Simulation summary

| formula | space group | functional | volume per atom [Å³ per atom] | measured |
|---|---|---|---|---|
| LaFeO3 | R-3c | SevenNet-l3i5 (machine-learned potential) | 13 | LaFeO3 (Pnma): volume 12.14 Å³/atom (275 K, diffraction) |